When tetragonal ZrVCu₂Pb₄ [P4mm, tetragonal] is calculated with DFT-r2SCAN, the formation energy is 0.12 eV/atom.
We ran DFT (LDA) on TiSe [P63/mmc] (on the lattice of TiPo) and found that its density of states within about 0.2 eV of the Fermi level is 1.349 states/eV per atom and its mean Fermi velocity is 1.683 10⁵ m/s.
We ran DFT-PBEsol on tetragonal NiCo₄Ga₃ [P4/mmm, tetragonal] and found that its volume is 11.2 Å³/atom.
When ZnSiSb2 [Pna21] is calculated with TM, the hole mass (harmonic mean over directions) is 0.144 m_e.
We ran PET-OMat-S (machine-learned potential) on Ti4Ru2CoCu [Amm2] and found that its bulk modulus is 168 GPa.
We ran DFT-HSE06 on corundum-type V₂O₃ (remark: doubtful) and found that its computed band gap is 0.71 eV. When V2O3 (monoclinic, antiferromagnetic insulator, C2/c) is measured, the band gap is 0.75 eV (single crystal, optical conductivity).
When monoclinic BaFe₂N₄O₁₄ [C2/c, monoclinic] is calculated with PBEsol+SOC, the net magnetic moment is 0.31 μB/atom.
When cubic RhPtNiGa [F4̄3m, cubic] (+0.75% equibiaxial strain in (110)) is calculated with DFT (LDA), the net magnetic moment is 0.20 μB/atom.